Computed values

MgIn2Te4 [Ama2] | HSE06 | formation energy: -0.61 eV/atom
Ti5Ga2Sn [Fmmm] | BEEF-vdW | density of states within about 0.4 eV of the Fermi level: 1.252 states/eV per atom
Sc3AsS2 [P-3m1], P replacing As, substituted fraction x = 1/4 | r2SCAN | lattice constant a: 3.743 Å | lattice constant c: 9.146 Å | mean distance from the doped site to its 6 nearest neighbours: 2.614 Å | change in volume per atom: -0.690 %
Rh3Pt [P63/mmc], neutral vacant Pt site, 24-site supercell | PBEsol | density of states within about 0.4 eV of the Fermi level: 1.718 states/eV per atom
Zn2Sn2PBi2Sb [P1] | vdW-DF3-opt1 (remark: doubtful: it includes the strain energy of another functional's geometry) | formation energy: 0.02 eV/atom
Nb2Pd [I4/mcm], (101) surface, 4.0-Å-thick slab | AM05 | density of states within about 0.2 eV of the Fermi level: 0.900 states/eV per atom
Ni2AuIn2 [P3m1], neutral vacant Ni site (next to 4 Au, 4 In and 3 Ni), 30-site supercell | PBEsol | density of states within about 0.4 eV of the Fermi level: 0.579 states/eV per atom
ZnSnCSe [I212121] | r2SCAN | lattice constant a: 5.211 Å | lattice constant b: 5.280 Å | lattice constant c: 11.30 Å
SbP5 [Cm], Ge replacing P (site 2 of 5), substituted fraction x = 1/30 | PBEsol+D3(BJ) (remark: doubtful: it includes the strain energy of another functional's geometry) | substitution energy: -0.43 eV
Nb3B2 [P4/mbm], Pb replacing Nb (12-fold site), 8.33% Pb-doped | r2SCAN | density of states within about 0.4 eV of the Fermi level: 0.358 states/eV per atom
Cs2RhF4Cl2 [I4/mmm], (100) surface, 10.4-Å-thick slab | PBEsol | surface energy: 0.13 J/m2
MgNi3 [P63/mmc] | r2SCAN | density of states within about 0.2 eV of the Fermi level: 0.686 states/eV per atom | spin polarisation near the Fermi level: -61.01 % | largest spin moment on one atom: 0.549 μB
Hf2Pt9Pd [P4/mmm] | r2SCAN (remark: doubtful) | density of states within about 0.4 eV of the Fermi level: 0.790 states/eV per atom
IrGe [Pnma], (110) surface, 4.5-Å-thick slab | PBEsol | mean distance to the nearest neighbour: 2.424 Å | distance between the film's outermost nuclei: 3.386 Å | shortest distance between two atoms: 2.376 Å
Ba2YS3 [C2/m], (010) surface, 12.6-Å-thick slab | HSE06 | work function: 2.24 eV
tetragonal GeP, neutral vacant Ge site, 32-site supercell | HSE06 | density of states within about 0.4 eV of the Fermi level: 0.214 states/eV per atom
Sr2CaGa2Ge2 [Immm] | HSE06 | density of states within about 0.4 eV of the Fermi level: 0.242 states/eV per atom
CaRhSn2, (001) surface slab, ~15 Å thick, outermost Sn replaced by In | HSE06 | work function: 3.96 eV
CsLiFeS2 [Cmme], As replacing S, substituted fraction x = 1/12 | LDA (remark: doubtful: the moment doesn't fit the electron count, so bands are partly filled on this k-mesh) | net spin moment of the cell: 22.67 μB | largest spin moment on one atom: 3.214 μB
MgIrZn, (110) surface slab, approximately 9 Å thick | r²SCAN-L | density of states within about 0.2 eV of the Fermi level: 0.573 states/eV per atom
CuNiO2, (100) film, about 7 Å thick (on the ordered crystal's own axes) | PBEsol | density of states within about 0.2 eV of the Fermi level: 0.368 states/eV per atom | spin polarisation near the Fermi level: 31.96 % | largest spin moment on one atom: 1.165 μB
InPd4Sb3, (010) surface slab, ~11 Å thick, indexed on the ordered crystal's axes | HISS+SOC | calculated band gap: 0.00 eV
TaW3 [P4/mmm], Sc replacing Ta, substituted fraction x = 1/8 | HISS | density of states within about 0.4 eV of the Fermi level: 0.407 states/eV per atom
IrPdSi [F-43m], neutral Pd vacancy, 48-atom cell | r²SCAN+D3(BJ) | density of states within about 0.4 eV of the Fermi level: 0.379 states/eV per atom
InAl3N2P2 [P3m1], Ga replacing Al (site 2 of 3), substituted fraction x = 1/12 | LDA | density of states within about 0.4 eV of the Fermi level: 0.105 states/eV per atom
2H-WTe2, Cl replacing Te, substituted fraction x = 1/16 | rSCAN (remark: doubtful: it includes the strain energy of another functional's geometry) | substitution energy: -0.04 eV
ordered InP0.5Sb0.5 [Pm] | PBE0 | calculated widest gap near the Fermi level: 0.944 eV | calculated gap between filled and empty levels: 0.944 eV
In2Ga4Te5Se, sheet | HSE12 (remark: doubtful) | electron affinity: 3.26 eV
LaScO3 [P21/m], (001) surface, 19.2-Å-thick slab | HISS+SOC | calculated smallest direct gap: 5.466 eV [measured: bulk LaScO3 (Pnma): band gap 6.0 eV (onset of optical conductivity)]
Au3In5Sb [Imm2], (100) surface, 9.3 Å film | PET-OMAD-S (machine-learned potential) | surface energy: 0.62 J/m2
Ir3Rh [C2/m], neutral Ir-on-Rh antisite, 32-atom cell | PBEsol | density of states within about 0.4 eV of the Fermi level: 1.004 states/eV per atom
CrAl [Imma], (110) surface, 8.6 Å film | TASK (remark: doubtful) | work function: 4.25 eV